First-principles data

Task: estimate the PBEsol result for AgTl2AlF6 (space group Fm-3m).
Answer: calculated band gap 2.86 eV

Q: What does HSE06 give for La2PdZnAs2O2 (space group P-4m2) (uniaxially strained by +1.6% along [100])?
A: The calculated band gap is 0.00 eV.

Q: What does r2SCAN give for BaHfN2 (space group P4/nmm)?
A: The calculated band gap is 1.67 eV.
Measurements on BaHfN2 (P4/nmm) find a band gap of 2.17 eV (polycrystal, optical absorption edge).

Q: What does LDA+SOC give for TaNbCN (space group Imm2) (on the lattice of TaMoCN)?
A: The calculated band gap is 0.00 eV.

Q: What does LDA give for CaPdCu4 (space group F-43m) (on the lattice of CaPdAg4)?
A: The calculated band gap is 0.00 eV.

Q: What does r2SCAN give for HgMg2SSe2 (space group P3m1)?
A: The calculated band gap is 1.04 eV.

Task: estimate the HSE06+D3(BJ) result for Sn2TiSe6 (space group C2/m).
Answer: calculated band gap 0.54 eV

Task: estimate the HSE06 result for ZnTaN2 (space group P4/mmm).
Answer: calculated band gap 0.00 eV

Q: What does LDA give for Ba2Ag2AsSb (space group P-6m2)?
A: The calculated band gap is 0.00 eV.

Task: estimate the PBEsol result for Ca4AsP11 (space group P1) (-1% (100) biaxial strain).
Answer: calculated band gap 0.80 eV

Q: What does HSE06 give for Zn2Ga3AlO8 (space group R-3m)?
A: The calculated band gap is 4.74 eV.

Task: estimate the HSE06 result for SrMgScPt2 (space group F222).
Answer: calculated band gap 0.00 eV

Task: estimate the HSE06 result for Mg3ZnSi2O8 (space group Cm) (+3% strain along [001], no Poisson relaxation).
Answer: calculated band gap 5.33 eV

Task: estimate the PBEsol result for Ni2In3 (space group P-3m1) (+1.6% strain along [11-20], no Poisson relaxation).
Answer: calculated band gap 0.00 eV

Q: What does M06-SX give for V3Cr (space group Fm-3m)?
A: The calculated band gap is 0.00 eV.

Task: estimate the SCAN+rVV10 result for MgVI4 (space group R-3m).
Answer: calculated band gap 2.42 eV